Simulation summary

HfZr2Au3Ag3Zn3 (Imm2)
functional: DFT-r2SCAN
cell volume per atom: 17.5 A^3/atom

copper metasilicate (Pmma), -1% biaxial strain in the (001) plane
functional: SevenNet-0+D3(BJ) (machine-learned potential)
remark: not the ground state
cell volume per atom: 11.3 A^3/atom
measured: unstrained CuSiO3 (R-3): volume = 15.50 Å³/atom (diffraction)

La3InS6 (R3)
functional: DFT-r2SCAN
cell volume per atom: 27.7 A^3/atom
measured: La3InS6 (P21212): volume = 24.05 Å³/atom (diffraction)

Mg2CdHgZn2Te6 (P2), -2.4% biaxial strain in the (001) plane
functional: DFT-HSE06
cell volume per atom: 28.3 A^3/atom

Ag2BiAsO6 (C2)
functional: r2SCAN+SOC
cell volume per atom: 13.7 A^3/atom

Ga4P3Sb (I-42m)
functional: DFT-r2SCAN
cell volume per atom: 22.1 A^3/atom

YbNi4Cd (F-43m)
functional: HISS
cell volume per atom: 14.1 A^3/atom

iron platinum (Amm2)
functional: DFT-PBEsol
cell volume per atom: 13.5 A^3/atom
measured: FePt (P4/mmm): volume = 13.80 Å³/atom (diffraction)

NiAs-type titanium monoselenide (P6_3/mmc)
functional: DFT (LDA)
cell volume per atom: 16.2 A^3/atom
measured: volume = 17.06 Å³/atom (diffraction)

Hg2Zn3S3Te2 (R3m)
functional: DFT-r2SCAN
cell volume per atom: 25.5 A^3/atom

RbPSSe2 (Immm)
functional: DFT-r2SCAN
cell volume per atom: 30.9 A^3/atom

strontium hexafluoroplumbate (R-3)
functional: DFT-PBEsol
remark: doubtful
cell volume per atom: 21.5 A^3/atom
measured: SrPbF6 (P42/mmc): volume = 15.20 Å³/atom (diffraction)

B19 MoRh
functional: DFT-PBEsol
cell volume per atom: 14.3 A^3/atom

NbSnS2Se2 (P-6m2), at 1.5 GPa
functional: DFT (LDA)
cell volume per atom: 20.1 A^3/atom

BaH2CdO2Cl2 (P3m1)
functional: MACE-MPA-0 (machine-learned potential)
cell volume per atom: 19.1 A^3/atom

CdHgZn2Se4 (Cm), -1% uniaxial strain along [100]
functional: DFT-PBEsol
cell volume per atom: 25.2 A^3/atom

Al4P2AsSb (R3m), at 2 GPa
functional: GFN1-xTB (tight binding)
cell volume per atom: 21.7 A^3/atom

InAl2NAs2 (Cm)
functional: r2SCAN+SOC
cell volume per atom: 19.3 A^3/atom

ordered Mg0.75Zn0.25O (P-43m)
functional: WC
cell volume per atom: 12.1 A^3/atom

CaCrMnP2 (I-4m2), -3% biaxial strain in the (100) plane
functional: DFT-HSE06
cell volume per atom: 16.7 A^3/atom

LiZnInSe3 (P1)
functional: DFT-HSE06
cell volume per atom: 25.2 A^3/atom

ZnAlNO (Pca21)
functional: r2SCAN+D3(BJ)
cell volume per atom: 10.9 A^3/atom

BaCo2B2 (I4/mmm)
functional: MACE-MPA-0 (machine-learned potential)
cell volume per atom: 15.6 A^3/atom

In4Ga3N2As5 (R3m)
functional: DFT-r2SCAN
cell volume per atom: 22.6 A^3/atom